Computed values

Q: What does HSE06@PBE give for ordered In$_{0.5}$Ga$_{1.5}$O$_3$ (#8) (at 3 GPa)?
A: The calculated energy band gap is 3.5 eV.
When In0.5Ga1.5O3 (alloy, monoclinic beta-Ga2O3 type (dominant), C2/m) is measured, the band gap is 4.55 eV (film).

Q: What does revPBE give for delta-H$_4$NBr?
A: The Voigt–Reuss–Hill shear modulus is 8.12 GPa, the Young's modulus (Voigt–Reuss–Hill average) is 20.80 GPa, the elastic stiffness constant C$_{11}$ is 34.52 GPa, the elastic stiffness constant C$_{12}$ is 6.43 GPa and the elastic stiffness constant C$_{44}$ is 5.54 GPa.

Q: What does PBEsol give for Pb$_2$SnTiO$_6$ (#38) (remark: without LO-TO splitting)?
A: The highest optical phonon frequency at Γ is 770 cm⁻¹.

Q: What does MACE-MPA-0 (machine-learned potential) give for Sc$_2$PbS$_4$ (#62) (+3% uniaxial strain along [001])?
A: The strain-induced change in total energy is 3.569 meV atom⁻¹ and the uniaxial stress (+ tensile, − compressive) is 1.816 GPa.